Simulation summary

With r2SCAN+rVV10, we obtain for triclinic V2P4S13 in #2 a volume of 23.3 Å³ per atom. As measured, V2P4S13 (P-1) has a volume of 23.14 Å³/atom (diffraction).
With r2SCAN+U, we obtain for Fe2InO4 in Cm a formation energy of -1.71 eV per atom.
With HSE06+D3, we obtain for triclinic Ag3CuTeS in #1 a formation energy of -0.09 eV per atom.
Calculations on Cr3Ni3C in Fd-3m with r²SCAN yield a formation energy of 0.06 eV per atom.
With r2SCAN+U, we obtain for monoclinic GdNiO2 in #12 a volume of 16.1 Å³ per atom.
Calculations on monoclinic Bi2VO4 in #15 with r2SCAN+U+rVV10 yield a formation energy of -1.71 eV per atom.
With r2SCAN0, we obtain for Ca11La3Sm2O14 in P4mm (remark: 4f moments left out) a net magnetic moment of 0.01 μB per atom.
Calculations on Ni2FeSbO6 in R3 with r2SCAN+U yield a density of 6.16 g/cm³ and an energy above competing phases of 23 meV/atom.
Calculations on trigonal Hf2Nb2Mn6GaAl in #156 with r²SCAN yield a formation energy of -0.25 eV per atom.
Calculations on monoclinic PdGa2O3 in #10 with r²SCAN yield a theoretical band gap of 0.00 eV.
Calculations on orthorhombic FeReF7 in #47 with r2SCAN+U+rVV10 yield a density of 5.24 g/cm³ and an energy above competing phases of 181 meV/atom.
Calculations on tetragonal Fe4Ni3PtSi16 in #123 with r2SCAN, at 300 K with vibrations yield a volume at 300 K with vibrations by r2SCAN of 13.23 Å³ per atom.
With r2SCAN+rVV10, we obtain for monoclinic CaCO3·5H2O in #9 a density of 1.78 g/cm³, an energy above competing phases of 29 meV/atom and a cohesive energy of 4.20 eV/atom.
Calculations on orthorhombic MgAlNbWN4 in #51 with r²SCAN yield a shear modulus of 230 GPa and a Young's modulus of 548 GPa.
Calculations on Nb2VO5 in C2/c with r2SCAN+U yield a formation energy of -2.63 eV per atom.
Calculations on AuCrF7 in P21 with r2SCAN+U+rVV10 yield a largest atomic moment of 1.57 μB, a magnetisation of 0.00 T and a lead of parallel spins over the best other order of -8 meV per magnetic atom.